How well do first-principles methods describe CsAgF3 (I4/mcm)?

Highest zone-center phonon (calculated without LO-TO splitting): calculated: PBEsol+U 426 cm⁻¹; r2SCAN 435 cm⁻¹ | measured: 477 cm⁻¹ (tetragonal distorted perovskite, powder, 300 K, Raman)
Lattice constant c: calculated: PBEsol 8.688 Å; r2SCAN 8.721 Å | measured: 8.52 Å (powder, X-ray diffraction)
Volume: calculated: PBE 18.95 Å³/atom; LDA 16.33 Å³/atom; SevenNet-0 (machine-learned potential) 19.03 Å³/atom; SevenNet-l3i5 (machine-learned potential) 19.01 Å³/atom; PBEsol 17.21 Å³/atom; WC 17.26 Å³/atom; CHGNet 0.3.0 (machine-learned potential) 19.76 Å³/atom; r2SCAN+rVV10 17.39 Å³/atom; r2SCAN 17.55 Å³/atom; PET-OMat-S (machine-learned potential) 18.96 Å³/atom; vdW-DF-cx 17.39 Å³/atom | measured: 17.94 Å³/atom (diffraction)
Lattice constant a: calculated: r2SCAN 6.334 Å; PBEsol 6.283 Å | measured: 6.489 Å (powder, X-ray diffraction)